| crystal | space group | case | theory | remark | result | measured |
|---|---|---|---|---|---|---|
| AlWCN | P3m1 | - | GGA-PBE | - | density of electronic states g(E) within roughly 0.2 eV on either side of the Fermi level 0.247 states/eV per atom; mean carrier speed at the Fermi energy 3.939 10⁵ m/s | - |
| Ti₂AlC MAX phase | - | ε_biax = -1% in the (0001) plane | GGA-PBEsol | - | density of electronic states g(E) within roughly 0.2 eV on either side of the Fermi level 0.348 states/eV per atom; E_strained − E_unstrained 3.120 meV atom⁻¹; average in-plane stress (tensile positive) -3.700 GPa | - |
| PtCuAl | P3m1 | - | PET-OMat-S (machine-learned potential) | without LO-TO splitting | maximum zone-center phonon frequency (no LO-TO splitting) 333 cm⁻¹ | - |
| TiTa₂C₃ | P3̄m1 | - | rev-vdW-DF2 | - | computed electronic band gap 0.0 eV | - |
| AgRu₃ | I4/mmm | - | r²SCAN | - | computed electronic band gap 0.0 eV | - |
| rock-salt LaP | Fm3̄m | at 4 GPa | MACE-MPA-0 (machine-learned potential) | without LO-TO splitting | maximum zone-center phonon frequency (no LO-TO splitting) 188 cm⁻¹ | - |
| TiRu2Ta | P4/mmm | - | r²SCAN | without LO-TO splitting | maximum zone-center phonon frequency (no LO-TO splitting) 252 cm⁻¹ | - |
| 2H graphite (C) | - | ε_biax = +1% in the (0001) plane | r2SCAN+rVV10 | - | E_strained − E_unstrained 6.644 meV atom⁻¹; average in-plane stress (tensile positive) 12.31 GPa | - |
| AlGaN₂ | P4̄m2 | - | GGA-PBEsol | without LO-TO splitting | maximum zone-center phonon frequency (no LO-TO splitting) 767 cm⁻¹ | - |
| tetragonal BaO2 | I4/mmm | at 5 GPa | DFT-LDA | - | m_h* (harmonic average over directions) 2.837 m0 | - |
| TaWCo₆ | P6̄m2 | - | EAM (force field) | - | average volume per atom 12 Å^3/atom | - |
| nitratine (NaNO₃) | R3̄c | - | r²SCAN | - | computed electronic band gap 3.6 eV | - |
| BeTe | F4̄3m | ε_biax = -0.8% in the (001) plane | PBEsol on HSE06 bands + spin-orbit coupling | - | isotropically averaged electron mobility μ_e at 300 K 502.9 cm² V⁻¹ s⁻¹; average electron mobility in the strained plane at 300 K 408.5 cm² V⁻¹ s⁻¹; out-of-plane component of the electron mobility μ_n under in-plane strain (300 K) 691.7 cm² V⁻¹ s⁻¹; directionally averaged hole mobility at 300 K 795.0 cm² V⁻¹ s⁻¹; mean μ_p within the strained plane at T = 300 K 821.4 cm² V⁻¹ s⁻¹; component of the hole mobility tensor normal to the strained plane at 300 K 742.1 cm² V⁻¹ s⁻¹ | unstrained BeTe (zincblende, F-43m): hole mobility 20 cm²/(V s) (298 K) |
| MnP-type PdSi | - | - | GGA-PBEsol | - | incompressibility 172 GPa | - |
| SrGaGeH | P3m1 | - | GGA-PBEsol | - | computed electronic band gap 0.4 eV | - |
| In2AlP2As | I-4m2 | - | vdW-DF-C09 | - | m_h* (harmonic average over directions) 0.165 m0 | - |
| rock-salt HfN | - | biaxially strained by +2.4% in the (110) plane, cell otherwise fixed | GGA-PBEsol | - | avg. NN distance r_NN 2.278 Å; min. Hf–1NN distance 2.278 Å; distance from hafnium to the furthest atom in its first coordination sphere 2.305 Å | - |
| BaTiF₆ | R3̄m | - | r²SCAN | - | theoretical density 4.356 g/cm^3; avg. NN distance r_NN 1.989 Å; unit-cell parameter a 7.396 Å; lattice parameter c 7.224 Å; Ti-site bond length averaged over the 6 nearest neighbours 1.876 Å | a = 7.368, c = 7.252 Å (BaSiF6 type) |
| Ru₃Pt | P6̄m2 | - | GGA-PBEsol | - | ρ(300 K) 10 micro-ohm cm | - |
| AgSn3 | P-3m1 | on the lattice of AgIn3 | GGA-PBEsol | - | avg. NN distance r_NN 3.016 Å; Sn-site bond length averaged over the 12 nearest neighbours 3.229 Å | - |
| KZnSb | P6̄m2 | ε_biax = +4.5% in the (0001) plane | GGA-PBEsol | - | average volume per atom 33 Å^3/atom | unstrained KZnSb (P63/mmc): volume 31.24 Å³/atom (diffraction) |
| Ge2SiC | P-4m2 | -3% uniaxial strain along [001] | GGA-PBEsol | - | incompressibility 118 GPa | - |
| wurtzite BeO | P63mc | - | GW (G₀W₀@PBEsol) | - | computed minimum direct energy gap 10.39 eV | band gap 10.6 eV (wurtzite) |
| TiP-type ZrAs | - | ε_biax = -1% in the (0001) plane | WC | - | density of electronic states g(E) within roughly 0.2 eV on either side of the Fermi level 0.294 states/eV per atom; E_strained − E_unstrained 2.267 meV atom⁻¹; average in-plane stress (tensile positive) -1.837 GPa | - |